Computed values

With WC, we obtain for tetragonal Pd2SrAs2 in P4/nmm, no. 129 (remark: doubtful: it includes the strain energy of another functional's geometry) a ΔE_f of -0.78 eV per atom.

With rev-vdW-DF2, we obtain for hexagonal TiWP2Cl2 in P-6m2, no. 187 (at the lattice parameters of WCrP2Cl2) a calculated band-gap energy of 0.00 eV.

Calculations on trigonal TaTiHfN3 in P-3m1, no. 164 with r2SCAN yield an average DOS within approximately ±0.4 eV of the Fermi level of 0.385 states/eV per atom.

Calculations on 4H-SiC (input structure in space group P63mc) with PBE yield a density ρ of 3.172 g cm⁻³, an average nearest-neighbor distance ⟨d_NN⟩ of 1.894 angstrom, an a of 3.094 angstrom, a lattice parameter c of 10.13 angstrom and a minimum nearest-neighbour distance for Si of 1.893 angstrom. As measured, it has a density of 3.16 g/cm³ (4H) and a = 3.081, c = 10.085 Å (4H).

Calculations on trigonal Ge5Si3 in P3m1, no. 156 with GFN1-xTB (tight binding) yield a V/N of 23.4 Å3/atom.

Calculations on zincite (ZnO) (biaxial ε_∥ = +1.5%, (11-20) plane) with LAK yield a calculated band-gap energy of 1.29 eV. Experiment gives unstrained ZnO (adamantine, P63mc) a band gap of 3.3 eV (300 K).

With LDA, we obtain for tetragonal NbTiSn2O6 in P4/mmm, no. 123 a net magnetic moment μ of 0.00 μB per atom.

With PBEsol, we obtain for a sheet of AlCl3 (strained -2% along both in-plane axes) a lowest zone-center optical phonon frequency (negative if imaginary) of 114.3 1/cm.

With LDA, we obtain for monoclinic HgCs2Br4 in P2_1, no. 4 (at the lattice parameters of Cs2HgI4) a conduction-band effective mass of 0.48 m₀.

Calculations on trigonal Ta2B in P-3m1, no. 164 with PBEsol yield a V/N of 14.3 Å3/atom. As measured, Ta2B (I4/mcm) has a volume of 13.56 Å³/atom (diffraction).

Calculations on trigonal AlGa2P3 in P3m1, no. 156 with LDA yield a V/N of 20.1 Å3/atom.

With PET-OMat-S (machine-learned potential), we obtain for Heusler MnCo2Si in Fm-3m an incompressibility of 209 GPa.

With HSE06, we obtain for hexagonal K3P in P6_3/mmc, no. 194 a calculated band-gap energy of 0.95 eV.

With PBEsol, we obtain for trigonal Al2GaPAs2 in P3m1, no. 156 (under biaxial strain of -3.6% in the (0001) plane, other dimensions fixed) an E(ε) − E(0) of 36.61 meV atom⁻¹ and a mean in-plane normal stress in the tension-positive convention of -7.984 GPa.

With PBE, we obtain for a sheet of SnO2 an electron affinity (EA) of 5.76 eV.

Calculations on CdZnS2 in P-4m2 (+2% uniaxial strain along [110]) with PBE yield a V/N of 23.0 Å3/atom.